Computed values

VMn7N2 (P4/mmm) by MACE-MPA-0 (machine-learned potential) => elastic stiffness coefficient c$_{44}$ 78.73 GPa
GaAl4P5 (I-4m2) by MACE-MPA-0 (machine-learned potential) => elastic stiffness coefficient c$_{44}$ 60.44 GPa, polycrystalline Poisson's ratio ν (Hill average) 0.296, empirically estimated Vickers hardness 6.596 GPa, longitudinal sound velocity v$_l$ (polycrystalline) 7.525 km/s, polycrystalline shear wave velocity 4.050 km/s, elastic-constant Debye temperature T$_D$ 490.0 K
greenockite (CdS) by Stillinger-Weber (force field) => elastic stiffness coefficient c$_{44}$ 39.03 GPa, polycrystalline Poisson's ratio ν (Hill average) 0.222, longitudinal sound velocity v$_l$ (polycrystalline) 4.915 km/s, polycrystalline shear wave velocity 2.939 km/s, elastic-constant Debye temperature T$_D$ 331.9 K [experiment: C44 = 14.9 GPa, Poisson's ratio = 0.364 (isotropic average of measured elastic constants), longitudinal speed of sound = 4.5 km/s (hexagonal, point group 6mm, single crystal, extensional mode), transverse speed of sound = 1.84 km/s (wurtzite), Debye temperature = 210 K (300 K)]
Fe$_2$PtNi$_9$ (P4/mmm) by MACE-MPA-0 (machine-learned potential) => elastic stiffness coefficient c$_{44}$ 128.0 GPa
MgLaGa (P-62m) by PET-OMat-S (machine-learned potential) => elastic stiffness coefficient c$_{44}$ 42.76 GPa
Sc2ZnSnO6 (R3) by SevenNet-0 (machine-learned potential) => elastic stiffness coefficient c$_{44}$ 50.92 GPa
TiTaRu2 (P4/mmm) by PET-MAD-S 1.6 (machine-learned potential) => elastic stiffness coefficient c$_{44}$ 85.30 GPa, polycrystalline Poisson's ratio ν (Hill average) 0.294, longitudinal sound velocity v$_l$ (polycrystalline) 4.744 km/s, polycrystalline shear wave velocity 2.562 km/s, elastic-constant Debye temperature T$_D$ 343.3 K
ScGaIn$_2$O$_6$ (R3) by DFT-LDA => elastic stiffness coefficient c$_{44}$ 72.54 GPa, maximum zone-centre vibrational frequency of the computational cell 636.1 cm^-1, polycrystalline Poisson's ratio ν (Hill average) 0.329, longitudinal sound velocity v$_l$ (polycrystalline) 6.767 km/s, polycrystalline shear wave velocity 3.419 km/s, elastic-constant Debye temperature T$_D$ 508.5 K
Pd$_3$Au$_2$CuSn$_6$ (P-3m1) by SevenNet-0 (machine-learned potential) => elastic stiffness coefficient c$_{44}$ 20.93 GPa, polycrystalline Poisson's ratio ν (Hill average) 0.425
MnCo6Pt (P4/mmm) by PET-OMat-S (machine-learned potential) => elastic stiffness coefficient c$_{44}$ 121.0 GPa, polycrystalline Poisson's ratio ν (Hill average) 0.091
Fe$_2$PtPd (P4/mmm) by EAM (force field) => elastic stiffness coefficient c$_{44}$ 88.93 GPa
Li$_5$Al$_4$ (P-3m1) by SevenNet-0 (machine-learned potential) => elastic stiffness coefficient c$_{44}$ 14.42 GPa, polycrystalline Poisson's ratio ν (Hill average) 0.318, longitudinal sound velocity v$_l$ (polycrystalline) 6.066 km/s, polycrystalline shear wave velocity 3.133 km/s, elastic-constant Debye temperature T$_D$ 413.6 K
Hf$_2$ZrTi$_2$N$_5$ (I4/mmm) by PET-OMat-S (machine-learned potential) => elastic stiffness coefficient c$_{44}$ 110.7 GPa, polycrystalline Poisson's ratio ν (Hill average) 0.261
NaScHgCd (P4mm) by PET-OMat-S (machine-learned potential) => elastic stiffness coefficient c$_{44}$ 22.33 GPa, polycrystalline Poisson's ratio ν (Hill average) 0.302, longitudinal sound velocity v$_l$ (polycrystalline) 2.663 km/s, polycrystalline shear wave velocity 1.417 km/s, elastic-constant Debye temperature T$_D$ 163.5 K
MnFeCo (I4mm) by MEAM (force field) => elastic stiffness coefficient c$_{44}$ 111.4 GPa, polycrystalline Poisson's ratio ν (Hill average) 0.357, longitudinal sound velocity v$_l$ (polycrystalline) 5.606 km/s, polycrystalline shear wave velocity 2.642 km/s, elastic-constant Debye temperature T$_D$ 390.9 K
BPS$_4$ (I-4) by MACE-MPA-0 (machine-learned potential) => elastic stiffness coefficient c$_{44}$ 28.87 GPa, maximum zone-centre vibrational frequency of the computational cell 579.4 cm^-1, polycrystalline Poisson's ratio ν (Hill average) 0.243, longitudinal sound velocity v$_l$ (polycrystalline) 5.154 km/s, polycrystalline shear wave velocity 3.004 km/s, elastic-constant Debye temperature T$_D$ 368.6 K
Ge$_3$Si$_3$N$_8$ (P-6) by PET-OMat-S+D3(BJ) (machine-learned potential) => elastic stiffness coefficient c$_{44}$ 74.84 GPa
NbSiC2 (R3m) by PET-OMat-S (machine-learned potential) => elastic stiffness coefficient c$_{44}$ 48.82 GPa, polycrystalline Poisson's ratio ν (Hill average) 0.313, longitudinal sound velocity v$_l$ (polycrystalline) 7.745 km/s, polycrystalline shear wave velocity 4.040 km/s, elastic-constant Debye temperature T$_D$ 580.3 K
GaBP$_2$ (R3m) by DFT (PBE) => elastic stiffness coefficient c$_{44}$ 71.86 GPa
HfZr$_2$N$_3$ (I4/mmm) by PET-MAD-S 1.6 (machine-learned potential) => elastic stiffness coefficient c$_{44}$ 101.2 GPa, polycrystalline Poisson's ratio ν (Hill average) 0.240, longitudinal sound velocity v$_l$ (polycrystalline) 6.495 km/s, polycrystalline shear wave velocity 3.799 km/s, elastic-constant Debye temperature T$_D$ 548.0 K
Co2AgCu (P4mm) by EAM (force field) => elastic stiffness coefficient c$_{44}$ 67.36 GPa, polycrystalline Poisson's ratio ν (Hill average) 0.351, longitudinal sound velocity v$_l$ (polycrystalline) 4.602 km/s, polycrystalline shear wave velocity 2.204 km/s, elastic-constant Debye temperature T$_D$ 313.0 K
In$_2$SbP (P3m1) by SevenNet-0 (machine-learned potential) => elastic stiffness coefficient c$_{44}$ 9.07 GPa, polycrystalline Poisson's ratio ν (Hill average) 0.363, longitudinal sound velocity v$_l$ (polycrystalline) 3.217 km/s, polycrystalline shear wave velocity 1.490 km/s, elastic-constant Debye temperature T$_D$ 158.4 K
InSbSeTe$_2$ (R3m) by PET-MAD-S 1.6+D3(BJ) (machine-learned potential) => elastic stiffness coefficient c$_{44}$ 7.17 GPa, polycrystalline Poisson's ratio ν (Hill average) 0.402
HfNbC2 (P-6m2) by PET-MAD-S 1.6 (machine-learned potential) => elastic stiffness coefficient c$_{44}$ 130.4 GPa, polycrystalline Poisson's ratio ν (Hill average) 0.264, longitudinal sound velocity v$_l$ (polycrystalline) 6.211 km/s, polycrystalline shear wave velocity 3.516 km/s, elastic-constant Debye temperature T$_D$ 510.0 K